DFT results

[DFT-r2SCAN] Ti4Pt3NiGe4 in P-4m2, As_Ge center (4-fold site), substituted fraction x = 1/16: unit-cell edge length a = 4.133 Å, c-axis length = 11.87 Å, ⟨dNN⟩ (dopant site, 4-fold coordination) = 2.564 Å, relative variation of the volume per atom = 0.068 %
[DFT-r2SCAN] BeHg4S2Se3 in Imm2: unit-cell edge length a = 4.090 Å, lattice constant b = 4.092 Å, c-axis length = 30.40 Å, mass per unit volume = 7.262 g/cc, average nearest-neighbor distance = 2.511 Å, mean separation ⟨d⟩ between beryllium and its 4 closest neighbors = 2.328 Å
[DFT-r2SCAN] MoRu6Al5 in Immm, Ir_Ru center (next to 7 Al and 1 Mo), substituted fraction x = 1/12: unit-cell edge length a = 4.251 Å, lattice constant b = 6.004 Å, c-axis length = 12.73 Å, ⟨dNN⟩ (dopant site, 8-fold coordination) = 2.620 Å, relative variation of the volume per atom = 0.083 %
[DFT-PBEsol] AgAlO2 (silver aluminum oxide) in Pna21, Ga_Ag center, dopant: Ga, 12.5%: unit-cell edge length a = 5.473 Å, lattice constant b = 6.961 Å, c-axis length = 5.259 Å, ⟨dNN⟩ (dopant site, 4-fold coordination) = 2.281 Å, relative variation of the volume per atom = -0.521 %
[DFT-r2SCAN] chalcopyrite CuBS2, Se_B center, substituted fraction x = 1/10: unit-cell edge length a = 5.014 Å, c-axis length = 9.344 Å, relative variation of the volume per atom = 4.414 %
[DFT-PBEsol] Fe2Ir4GaAl in P4/mmm: unit-cell edge length a = 4.228 Å, c-axis length = 5.980 Å
[DFT-r2SCAN] Hf4Zr4CN7 in Cm: unit-cell edge length a = 5.598 Å, lattice constant b = 3.232 Å, c-axis length = 21.24 Å
[DFT-PBEsol] Gd6FeBi2 in P-62m, Sn_Bi center, substituted fraction x = 1/6 (remark: doubtful): unit-cell edge length a = 8.280 Å, c-axis length = 4.137 Å, ⟨dNN⟩ (dopant site, 9-fold coordination) = 3.230 Å, relative variation of the volume per atom = -0.283 %
[r2SCAN+D3(BJ)] SnZrBr6 in C2/m, In substituting for Sn, 1 in 4: unit-cell edge length a = 6.938 Å, lattice constant b = 11.53 Å, c-axis length = 6.868 Å, ⟨dNN⟩ (dopant site, 6-fold coordination) = 2.853 Å, relative variation of the volume per atom = -0.786 %
[DFT-r2SCAN] Ag2HgSnS2Te2 in C2, Bi substituting for S, 1 in 8: unit-cell edge length a = 13.94 Å, lattice constant b = 6.133 Å, c-axis length = 6.093 Å, ⟨dNN⟩ (dopant site, 4-fold coordination) = 2.839 Å, relative variation of the volume per atom = 2.125 %
[DFT-r2SCAN] Ba4Zn4N in I4/mmm, Sr substituting for Ba, 1 in 16: unit-cell edge length a = 7.894 Å, c-axis length = 8.650 Å, mean nearest-neighbor distance dNN of the dopant site = 2.617 Å, relative variation of the volume per atom = -0.865 %
[DFT-PBEsol] VMoO5 in P4/n: unit-cell edge length a = 6.595 Å, c-axis length = 4.372 Å, mass per unit volume = 3.962 g/cc, average nearest-neighbor distance = 1.726 Å, mean separation ⟨d⟩ between molybdenum and its 4 closest neighbors = 1.774 Å [measured: a = 6.608, c = 4.265 Å (diffraction)]
[DFT-r2SCAN] Y2GaTe in R-3m: unit-cell edge length a = 4.116 Å, c-axis length = 22.59 Å
[DFT-r2SCAN] Tl2ZnSnSe4 in I-42m: unit-cell edge length a = 8.165 Å, c-axis length = 6.653 Å
[DFT-HSE06] CdBi2PbO6 in R3, H_O center (site 1 of 2), substituted fraction x = 1/24 (remark: doubtful: the cells may differ in a second way, such as a distortion that only some of them made, so their differences needn't come from the stated change): unit-cell edge length a = 6.031 Å, c-axis length = 15.17 Å, relative variation of the volume per atom = 1.172 %
[DFT-r2SCAN] Cd2Hg2SSe3 in P3m1: unit-cell edge length a = 4.313 Å, c-axis length = 14.06 Å, mass per unit volume = 6.559 g/cc, average nearest-neighbor distance = 2.622 Å, minimum interatomic distance = 2.554 Å
[DFT-r2SCAN] Fe3Al2Ge in P63/mmc: unit-cell edge length a = 4.874 Å, c-axis length = 7.561 Å
[DFT-r2SCAN] BaNi2Sn2O7 in I4/mmm, F_O center (6-fold site), substituted fraction x = 1/14 (remark: not the ground state): unit-cell edge length a = 4.166 Å, c-axis length = 17.21 Å, ⟨dNN⟩ (dopant site, 2-fold coordination) = 2.191 Å, relative variation of the volume per atom = 2.078 %
[DFT-r2SCAN] ScZr2PdCu2Al3 in Amm2: unit-cell edge length a = 4.055 Å, lattice constant b = 11.37 Å, c-axis length = 6.607 Å
[DFT-r2SCAN] Cd6SSeTe4 in P3m1: unit-cell edge length a = 4.510 Å, c-axis length = 22.08 Å
[DFT-r2SCAN] Zn3Mo2O9 in P21/m, Te_Mo center (site 2 of 2), substituted fraction x = 1/4: unit-cell edge length a = 7.762 Å, lattice constant b = 7.106 Å, c-axis length = 8.343 Å, ⟨dNN⟩ (dopant site, 4-fold coordination) = 1.821 Å, relative variation of the volume per atom = -0.579 %
[DFT-r2SCAN] Hf3N2O3 in Cmc21, S_N center (3-fold site), substituted fraction x = 1/8: unit-cell edge length a = 3.925 Å, lattice constant b = 10.74 Å, c-axis length = 10.81 Å, ⟨dNN⟩ (dopant site, 3-fold coordination) = 2.486 Å, relative variation of the volume per atom = 1.671 %
[DFT-HSE06] Al5PAsSb3 in R3m: unit-cell edge length a = 4.193 Å, c-axis length = 51.51 Å, mass per unit volume = 3.849 g/cc, average nearest-neighbor distance = 2.517 Å, minimum interatomic distance = 2.375 Å
[DFT-r2SCAN] CdB2 in P6/mmm: unit-cell edge length a = 3.139 Å, c-axis length = 3.921 Å, mass per unit volume = 6.652 g/cc, average nearest-neighbor distance = 2.098 Å, mean separation ⟨d⟩ between cadmium and its 12 closest neighbors = 2.670 Å
[DFT-r2SCAN] wurtzite zinc(II) selenide in P63mc, C_Se center, substituted fraction x = 1/18: unit-cell edge length a = 3.948 Å, c-axis length = 6.531 Å, ⟨dNN⟩ (dopant site, 4-fold coordination) = 2.007 Å, relative variation of the volume per atom = -3.152 %
[DFT-PBEsol] Pt5Ni7 in C2/m, Cu_Ni center (site 2 of 3), substituted fraction x = 1/21: unit-cell edge length a = 7.372 Å, lattice constant b = 7.471 Å, c-axis length = 5.776 Å, ⟨dNN⟩ (dopant site, 12-fold coordination) = 2.600 Å, relative variation of the volume per atom = 0.163 %
[HSE06+D3] CdHgAsBr in Pmma: unit-cell edge length a = 11.02 Å, lattice constant b = 4.688 Å, c-axis length = 9.778 Å, mass per unit volume = 6.151 g/cc, average nearest-neighbor distance = 2.593 Å, average spacing between adjacent layers = 9.778 Å
[DFT-HSE06] LiC2HO2 in P-1: unit-cell edge length a = 3.383 Å, lattice constant b = 4.979 Å, c-axis length = 7.484 Å, mass per unit volume = 1.765 g/cc, average nearest-neighbor distance = 1.312 Å, minimum interatomic distance = 1.083 Å [measured: a = 3.339, b = 4.93, c = 7.474 Å (120 K, X-ray diffraction, on the paper's own axes)]
[DFT-r2SCAN] ZrIrCo4 in F-43m: unit-cell edge length a = 6.762 Å
[DFT-r2SCAN] SrYPt2P2 in P-3m1, As_P center, substituted fraction x = 1/8: unit-cell edge length a = 4.133 Å, c-axis length = 8.392 Å, ⟨dNN⟩ (dopant site, 3-fold coordination) = 2.481 Å, relative variation of the volume per atom = 0.961 %
[DFT-r2SCAN] Sc2Ni6Ge in C2/m: unit-cell edge length a = 8.564 Å, lattice constant b = 5.081 Å, c-axis length = 5.593 Å, mass per unit volume = 7.199 g/cc, average nearest-neighbor distance = 2.402 Å, angle β between the conventional lattice vectors a and c = 102.6 degrees
[DFT-HSE06] HfO2 in Pca21: unit-cell edge length a = 5.244 Å, lattice constant b = 5.034 Å, c-axis length = 5.061 Å